2H-WS2 in P63/mmc | rev-vdW-DF2 | mean atomic volume: 18 Å³/atom; vs experiment: volume 17.68 Å³/atom (diffraction)
CuPt-ordered GaP0.5As0.5 in R3m | revPBE | mean atomic volume: 23 Å³/atom
WMoSSe3 in Pmn21 | PBE+D3(BJ) | mean atomic volume: 19 Å³/atom
cubic ordered Al0.75Ga0.25P in P-43m | CHGNet 0.3.0 (machine-learned potential) | mean atomic volume: 21 Å³/atom
cubic ordered AlSb0.75As0.25 in P-43m | PBE | mean atomic volume: 28 Å³/atom
SnGeSi18 in Cm | GFN1-xTB (tight binding) | mean atomic volume: 22 Å³/atom
monoclinic PbCdI4 in P2/m | MACE-MPA-0+D3(BJ) (machine-learned potential) | mean atomic volume: 38 Å³/atom
cubic Cs2NaScF6 in Fm-3m | LDA | mean atomic volume: 16 Å³/atom
Fe2Co4Ni in C2/m | PET-OMat-S (machine-learned potential) | mean atomic volume: 11 Å³/atom
rhombohedral InAlS3 in R3c | PBEsol | mean atomic volume: 19 Å³/atom
monoclinic ordered Hg0.75Zn0.25Se0.5Te0.5 in Cm | MACE-MPA-0 (machine-learned potential) | mean atomic volume: 32 Å³/atom
monoclinic ordered Ge0.5Si0.5O2 in P2_1/c | SevenNet-0 (machine-learned potential) | mean atomic volume: 9 Å³/atom
trigonal MgCd2Zn3S3Se3 in P31m | r2SCAN+rVV10 | mean atomic volume: 23 Å³/atom
Ni4As3Sb in Pmm2 | SevenNet-l3i5 (machine-learned potential) | mean atomic volume: 15 Å³/atom
ZnLa2O4 in I4/mmm | SevenNet-l3i5 (machine-learned potential) | mean atomic volume: 14 Å³/atom
Co4Ni3Cu5 in Pmm2 | PBE | mean atomic volume: 11 Å³/atom
monoclinic MgCd2TeS2 in Cc | PBEsol (remark: doubtful: it relaxed to a cell whose proportions differ from the given one's by over 8%) | mean atomic volume: 27 Å³/atom
tetragonal SnCuO2 in P4mm | PBE+D3(BJ) | mean atomic volume: 15 Å³/atom
trigonal Hg3Zn3Se3Te2S in P31m | PET-OMAD-S (machine-learned potential) | mean atomic volume: 27 Å³/atom
B2 CoFe in Pm-3m | PBE | mean atomic volume: 11 Å³/atom; vs experiment: volume 11.66 Å³/atom (diffraction)
Ni3Zn2Al in P4/mmm | PBE | mean atomic volume: 12 Å³/atom
SrCaSbI in P4/mmm | PBE+D4 | mean atomic volume: 35 Å³/atom
m-HfO2 | PBEsol | mean atomic volume: 11 Å³/atom; vs experiment: volume 11.53 Å³/atom (diffraction)
β-SnF2 in P2_12_12_1 | PBEsol | mean atomic volume: 17 Å³/atom; vs experiment: volume 18.11 Å³/atom (diffraction)
monoclinic SnSi2O6 in C2 | PBE | mean atomic volume: 15 Å³/atom
rutile TiO2 | r²SCAN | mean atomic volume: 10 Å³/atom; vs experiment: volume 10.39 Å³/atom (300 K, diffraction)
BiSbSTe2 in Cm | r²SCAN | mean atomic volume: 32 Å³/atom
beta-quartz GeO2 in P6_222 | revPBE | mean atomic volume: 17 Å³/atom; vs experiment: GeO2 (P42/mnm): volume 9.22 Å³/atom (diffraction)
MnBi2Se2Te2 in R-3m | MACE-MPA-0+D3(BJ) (machine-learned potential) | mean atomic volume: 28 Å³/atom
orthorhombic Ge2NCl in Pmn2_1 | rev-vdW-DF2 | mean atomic volume: 18 Å³/atom
tetragonal Cd3F2Br4 in I4/mmm | optB88-vdW | mean atomic volume: 31 Å³/atom
HoS in Fm-3m | PET-OMat-S (machine-learned potential) | mean atomic volume: 21 Å³/atom; vs experiment: volume 20.10 Å³/atom (diffraction)